DFT results

At the r2SCANh level, Ti15Sn4MoO40 [P1] shows a volume of 10.7 Å³/atom.

At the r2SCAN level, NbIn2Ba5O10 [P4/mmm, No. 123] shows a volume of 17.1 Å³/atom.

At the HSE06 level, NaBa3Cu2Se3F3 [Pmmn] shows an energy of formation of -2.31 eV/atom.

At the HSE06 level, rocksalt BaO shows a calculated band gap of 3.30 eV. Measurements on it find a band gap of 3.8 eV.

At the r2SCAN+U+rVV10 level, Cu2O [C2/m] shows a volume of 12.7 Å³/atom. As measured, Cu2O (Pn-3m) has a volume of 12.96 Å³/atom (diffraction).

At the r2SCAN level, Zr3PS4 [R-3m, No. 166] shows a shear modulus of 22 GPa and a Young's modulus of 54 GPa.

At the r2SCAN level, MoZr3Si4O16 [Pmm2, No. 25] shows a largest atomic moment of 1.20 μB, a magnetisation of 0.00 T and a lead of parallel spins over the best other order of -1 meV per magnetic atom.

At the r2SCAN level, MoB2O6 [P-1] shows a density of 2.69 g/cm³, an energy above competing phases of 90 meV/atom and a cohesive energy of 6.14 eV/atom.

According to r2SCAN, Be2NdBN3H [Ama2, No. 40] has a density of 4.62 g/cm³.

According to r2SCAN, Al4OsSr [Pmma, No. 51] (elements: metals) has an energy of the cheapest swap of two unlike atoms of 2.05 eV.

According to r2SCAN, a hydrogen interstitial in PdY2Ge6 [C2/m, No. 12] has a change of the cell's net moment with one H atom added of 0.00 μB.

According to r2SCAN, Zr3N4 [I4/mmm, No. 139] has a density of 5.96 g/cm³, a cohesive energy of 6.75 eV/atom and a states at Fermi level of 0.191 per eV per atom. When Zr3N4 (phase not stated) is measured, the density is 5.9 g/cm³.

At the r2SCAN+rVV10 level, LiSr4AsTe2Se [P63/mmc] shows a density of 4.57 g/cm³, an energy above competing phases of 16 meV/atom and a cohesive energy of 4.07 eV/atom.

According to r2SCAN, In5IrSc3 [P-62m, No. 189] has an energy of formation of -0.56 eV/atom.

At the r2SCAN+U+rVV10 level, Ti2Mn2F15 [C2, No. 5] (remark: the magnetic order is undecided) shows a largest atomic moment of 3.25 μB, a magnetisation of 0.36 T and a lead of parallel spins over the best other order of 0.0 meV per magnetic atom.

At the r2SCAN level, the (301) SnHfRh2 surface [I4/mmm, No. 139] shows a surface energy of 1.51 J/m2.

At the r2SCAN level, Pd2NiB [Pnma, No. 62] shows an energy of formation of -0.16 eV/atom.

At the HSE06 level, MgGdLiSiO4F2 [I41/acd, No. 142] shows a calculated band gap of 6.60 eV.

According to r2SCAN, Mg3Mn4ScTi4O16 [P2/m] has a volume of 11.2 Å³/atom.

According to r2SCAN, anti-K2NiF4-type Ca4P2O has a bulk modulus of 67 GPa.

According to r2SCAN, HfMgGe3O9 [R-3, No. 148] has a volume of 10.1 Å³/atom.

According to r2SCAN+rVV10, Ga2BeO4 [R-3, No. 148] has a density of 4.57 g/cm³, an energy above competing phases of 31 meV/atom and a cohesive energy of 5.42 eV/atom.

According to r2SCANh, Ga15CdCu16Se16S15I [P1, No. 1] has a calculated band gap of 1.54 eV.

At the HSE06 level, ordered AgCuMg0.5Cd0.5SiTe4 [P1, No. 1] shows a calculated least direct gap of 1.71 eV.